According to PBE+D3, α-Co2SiO4 (remark: D3 may have made this false) has a calculated Eg of 0.13 eV. According to HSE06+D3, cubic ZrO2 has a calculated Eg of 5.08 eV. Experimentally, it has a band gap of 5.8 eV (cubic fluorite, indirect). According to HISS, Bi2 O2 Se1 in I4/mmm, no. 139 (on the r2SCAN structure) has a calculated Eg of 1.44 eV. According to r2SCANh, MnAl2O4 spinel in Fd-3m has a calculated Eg of 4.31 eV. At the LAK level, Ge1 Li2 O3 in Cmc21, no. 36 shows a calculated Eg of 4.45 eV. As measured, it has an optical gap of 6.0 eV. According to DD-r2SCANH with spin-orbit coupling, Cd1 Ge2 Na2 Se6 in Cc, no. 9 (on the r2SCAN+rVV10 structure) has a calculated Eg of 2.92 eV. At the B3LYP level, Ba1 Cu1 F1 Se1 in P4/nmm, no. 129 (on the r2SCAN structure) shows a calculated Eg of 2.96 eV. When it is measured, the band gap is 3.0 eV (P4/nmm, 298 K, bulk, undoped). At the r2SCAN0 level, lacunar spinel GaMo4S8 in F-43m, no. 216 shows a calculated Eg of 1.75 eV. At the DD-RSH-CAM with spin-orbit coupling level, ilmenite-type NaBiO3 (on the r2SCAN structure) shows a calculated Eg of 3.87 eV. As measured, it has a band gap of 2.53 eV. At the HSE06 level, Cs2SnI6 in Fm-3m (on the r2SCAN+rVV10 structure) shows a calculated Eg of 0.77 eV. At the optB86b-vdW level, chalcopyrite LiGaTe2 shows a calculated Eg of 1.63 eV. In experiments on it, the band gap is 2.41 eV (chalcopyrite, single crystal, 298 K). At the LAK level, thiospinel MnCr2S4 shows a calculated Eg of 1.70 eV. According to CAM-B3LYP, Tl3AsSe3 in R3m (on the r2SCAN+rVV10 structure) has a calculated Eg of 3.43 eV. In the lab, it shows a band gap of 1.3 eV. At the B3LYP level, orthorhombic LaScO3 in Pnma, no. 62 (on the r2SCAN structure) shows a calculated Eg of 6.12 eV. When it is measured, the band gap is 6.0 eV (onset of optical conductivity). At the r2SCAN level, O4 Si1 Zr1 in I41/amd, no. 141 shows a calculated Eg of 5.25 eV. In the lab, it shows a band gap of 6.5 eV (body-centred tetragonal, approximate). At the HSE06, corrected for spin-orbit coupling level, CsBiGeS4 in P21/c shows a calculated Eg of 2.51 eV. In the lab, CsBiGeS4 (monoclinic) shows a band gap of 2.28 eV. According to HSE06+D3, Ba5Ta4O15 in P-3m1 has a calculated Eg of 4.59 eV. As measured, it has a band gap of 4.5 eV (powder, diffuse reflectance). At the PBEsol+DMFT at 600 K with a fixed double counting, paramagnetic level, B20 MnSi (on the r2SCAN structure) shows a calculated Eg of 0.00 eV. Measurements on it find a band gap of 0 eV (a metal, no gap). According to DD-r2SCANH with spin-orbit coupling, cotunnite-type PbBr2 in Pnma, no. 62 (on the r2SCAN+rVV10 structure) has a calculated Eg of 3.94 eV. Experiment gives it an optical gap of 3.97 eV (8 K, polarized reflectance). According to an optimally tuned hybrid with spin-orbit coupling, As1 I1 Se1 in P21/c, no. 14 (on the r2SCAN+rVV10 structure) has a calculated Eg of 2.27 eV. At the SCAN level, NaCl-type TbN (remark: 4f levels left out) shows a calculated Eg of 0.28 eV. At the PBEsol level, orthorhombic GeS2 in Fdd2 shows a calculated Eg of 2.30 eV. Experiment gives GeS2 (amorphous) an optical gap of 3.15 eV. According to r2SCAN0, antifluorite Mg2Ge (on the r2SCAN structure) has a calculated Eg of 1.28 eV. In the lab, Mg2Ge (Fm-3m) shows a band gap of 0.57 eV (0 K, indirect). At the HSE06 level, skutterudite IrSb3 shows a calculated Eg of 0.73 eV. According to G0W0@r2SCAN, plus r2SCAN's shift by spin-orbit coupling, As2 Br3 Cd4 in Pa-3, no. 205 (on the r2SCAN+rVV10 structure) has a calculated Eg of 2.12 eV. At the r2SCAN0 level, Cs1 Gd1 Hg1 Se3 in Cmcm, no. 63 (on the r2SCAN+rVV10 structure) shows a calculated Eg of 3.23 eV. Experiment gives it a band gap of 2.53 eV (orthorhombic, single crystal, (001) face). At the G0W0@HSE06 level, B6 Cl1 K3 O10 in R3m, no. 160 (on the r2SCAN structure) shows a calculated Eg of 9.23 eV. According to HSE06, corrected for spin-orbit coupling, pyrite-type OsTe2 has a calculated Eg of 0.42 eV. According to vdW-DF-cx, eitelite Na2Mg(CO3)2 has a calculated Eg of 4.54 eV. At the r2SCAN0 level, Cs1 I1 O3 in R3m, no. 160 shows a calculated Eg of 5.45 eV. When it is measured, the band gap is 4.2 eV (powder). According to rev-vdW-DF2, Na1 S2 Yb1 in R-3m, no. 166 has a calculated Eg of 0.00 eV. Experiment gives it an optical gap of 2.7 eV (roughly, at an unstated temperature, by optical absorption). According to G0W0@r2SCAN, Ba2 In1 Sb1 Se5 in Cmc21, no. 36 (on the r2SCAN+rVV10 structure) has a calculated Eg of 1.76 eV. In experiments on it, the optical gap is 1.92 eV (at an unstated temperature).